Calculated properties

We ran GGA-PBEsol on α-gallium (+1.8% shear strain between [010] and [001]) and found that its theoretical band gap is 0.00 eV. In experiments on unstrained Ga (Cmce), the band gap is 0 eV (a metal, no gap).
When L12 Pt$_{3}$In (-1.5% biaxial strain in the (001) plane) is calculated with r²SCAN, the theoretical band gap is 0.00 eV. Measurements on unstrained Pt3In (Cu3Au type, Pm-3m) find a band gap of 0 eV (a metal, no gap).
When TiAgAl$_{2}$ (P4/mmm) is calculated with GGA-PBE, the theoretical band gap is 0.00 eV.
When CuAu-ordered Ga2PAs (P-4m2) is calculated with GW (G0W0 from PBE), the theoretical band gap is 1.69 eV. When Ga2PAs (alloy, F-43m) is measured, the band gap is 2.0 eV (300 K).